Calculations on ordered GaAs$_{0.5}$Sb$_{0.5}$ (space group P3m1) (P = 4 GPa) with PBEsol yield a mean atomic volume of 24.1 Å³ per atom. With HISS, we obtain for CsRbHOCl (space group P1) (+0.75% (001) biaxial strain) a mean atomic volume of 28.3 Å³ per atom. Calculations on ordered In$_{0.5}$Ga$_{0.5}$Sb$_{0.75}$As$_{0.25}$ (space group P3m1) (+1.5% (0001) biaxial strain) with HSE06 yield a mean atomic volume of 31.2 Å³ per atom. With r²SCAN+D3(BJ), we obtain for HfVSe$_4$ (space group P2/m) a mean atomic volume of 22.6 Å³ per atom. With r²SCAN, we obtain for ordered In$_{0.8}$Ga$_{0.2}$P (space group I-4) a mean atomic volume of 24.5 Å³ per atom. Calculations on ordered Cs$_{0.75}$Rb$_{0.25}$Cl (space group Cmmm) with PBEsol yield a mean atomic volume of 39.6 Å³ per atom. Calculations on CsCdTlCl$_6$ (space group P312) (-1.5% (0001) biaxial strain) with rev-vdW-DF2 yield a mean atomic volume of 34.7 Å³ per atom. With OFR2, we obtain for HfIr7 (space group Fm-3m) a mean atomic volume of 14.6 Å³ per atom. With rVV10, we obtain for Hf2TaSe3Te3 (space group P3m1) (-1.5% biaxial strain in the (0001) plane) a mean atomic volume of 26.7 Å³ per atom. Calculations on ordered LaHf$_{0.5}$Zr$_{0.5}$NO$_2$ (space group C2) with r²SCAN+D3(BJ) yield a mean atomic volume of 13.9 Å³ per atom. Calculations on Ta$_2$Mo$_5$ (space group I4/mmm) with r²SCAN-L yield a mean atomic volume of 16.4 Å³ per atom. With PBEsol, we obtain for hcp palladium a mean atomic volume of 14.6 Å³ per atom. In the lab, Pd (Fm-3m) shows a volume of 14.75 Å³/atom (diffraction).